First-principles data

HSE06 run on Y7Cr8O24 in Pm finished: calculated band gap = 0.46 eV
r2SCAN+rVV10 run on La4Pd2ThTe8 in P21 finished: shear elastic modulus = 24 GPa, Young's modulus (Y) = 62 GPa
r2SCAN run on Ga₇Al₇BiAs₁₃(123̄8) slab in No. 146 finished: specific surface energy = 0.74 J/m^2
HSE06 run on AcSe2 in P21/c finished: calculated minimum direct energy gap = 1.66 eV, calculated band-gap energy (incl. SOC) = 1.13 eV
r2SCAN+rVV10 run on PrOs2 in Fd-3m, (311) surface finished: specific surface energy = 2.09 J/m^2
BEEF-vdW run on L12 YPt₃, compare: elements finished: BEEF-vdW formation energy = -1.008 eV per atom, σ(ΔEf) over the BEEF-vdW ensemble = 0.108 eV per atom [expt.: formation enthalpy -347.6 kJ/mol (direct synthesis calorimetry)]
r2SCAN+rVV10, against HSE06's band edges run on MgAl₂Te₂S₂ in No. 164, Be-for-Al substitution finished: min(ET − EV, EC − ET) for the deepest defect level = 0.73 eV, acceptor ionization energy = 0.73 eV, classical capture barrier height in the configuration coordinate diagram = 3.48 eV, acceptor-related photoluminescence band maximum ħω_max = 2.04 eV
r2SCAN run on Ta3V10S24 in Cm finished: mass density = 4.36 g cm⁻³, signed distance to the hull of all other phases (positive above) = 15 meV/atom, cohesive energy of the solid = 4.96 eV per atom
r2SCAN+rVV10 run on Li₂ThI₆ in No. 150 finished: mass density = 5.03 g cm⁻³, signed distance to the hull of all other phases (positive above) = 24 meV/atom, cohesive energy of the solid = 3.40 eV per atom
r2SCAN+rVV10 run on RbPb₂BiSe₄ in No. 166 finished: V/N = 30.7 A^3/atom
r2SCAN+rVV10 run on PbSnTe₂ in No. 11 finished: E_f = -0.35 eV per atom
r2SCAN run on Mg₃WN₄ in No. 62 finished: E_f = -1.05 eV per atom
DD-RSH-CAM with spin-orbit coupling run on InAlSb₂ in No. 115 finished: offset of the lowest direct gap above the band gap calculated with DD-RSH-CAM = 0.00 eV
HSE06 with spin-orbit coupling run on PdHf2S4 in C2/m finished: calculated band gap = 1.11 eV
r2SCAN run on Ba₂Zr₂TiO₈ in No. 8 finished: total magnetic moment per atom = 0.00 μB per atom
r2SCAN run on Cr₂GeO₆(111) slab in No. 62 finished: specific surface energy = 0.74 J/m^2